Calculated properties

orthorhombic Sc<sub>5</sub>Co<sub>2</sub>In<sub>4</sub> [Pbam, #55]
functional: r²SCAN
cell volume per atom: 19.7 Å³ per atom

triclinic Sc<sub>4</sub>Ti<sub>3</sub>O<sub>12</sub> [P-1, #2]
functional: r²SCAN
cell volume per atom: 10.7 Å³ per atom

tetragonal ordered Cs<sub>0.5</sub>Li<sub>0.5</sub>Cl [P4/nmm, #129]
functional: r²SCAN
cell volume per atom: 28.5 Å³ per atom

BaMg4Si3 [P4/mmm]
functional: r²SCAN+rVV10
cell volume per atom: 22.7 Å³ per atom
experimental value: volume 22.90 Å³/atom (293 K, diffraction)

pyrochlore Cd<sub>2</sub>Ru<sub>2</sub>O<sub>7</sub>
functional: r²SCAN
cell volume per atom: 11.8 Å³ per atom

FeB-type HfSi
functional: r²SCAN+rVV10
cell volume per atom: 16.8 Å³ per atom
experimental value: volume 16.97 Å³/atom (diffraction)

α′-NaV<sub>2</sub>O<sub>5</sub>
functional: r²SCAN+U
cell volume per atom: 12.2 Å³ per atom
experimental value: volume 12.25 Å³/atom (295 K, diffraction)

half-Heusler TiNiSn
functional: r²SCAN+rVV10
cell volume per atom: 17.0 Å³ per atom
experimental value: volume 17.44 Å³/atom (diffraction)

orthorhombic CaNiGa<sub>4</sub> [Cmcm, #63]
functional: LDA
cell volume per atom: 16.2 Å³ per atom

Mg2CdSe3 [Cmc21]
functional: r²SCAN+rVV10
cell volume per atom: 26.8 Å³ per atom

monoclinic Sn<sub>3</sub>WO<sub>6</sub> [C2/c, #15]
functional: r²SCAN
cell volume per atom: 18.9 Å³ per atom

monoclinic CsBiO<sub>2</sub> [C2/c, #15]
functional: r²SCAN
cell volume per atom: 24.6 Å³ per atom

triclinic Ag<sub>8</sub>Hg<sub>16</sub>In<sub>7</sub>ZrSe<sub>32</sub> [P1, #1]
functional: r²SCAN+rVV10
cell volume per atom: 28.3 Å³ per atom

HoGa3 [P63/mmc]
functional: r²SCAN
cell volume per atom: 18.7 Å³ per atom
experimental value: HoGa3 (Pm-3m): volume 18.99 Å³/atom (diffraction)

rock-salt SnTe [Fm-3m, #225]
functional: optB86b-vdW
cell volume per atom: 32.1 Å³ per atom
experimental value: volume 31.11 Å³/atom (diffraction)

tetragonal Hg<sub>4</sub>CdTeSe<sub>4</sub> [I-4m2, #119]
functional: r²SCAN+rVV10
cell volume per atom: 30.0 Å³ per atom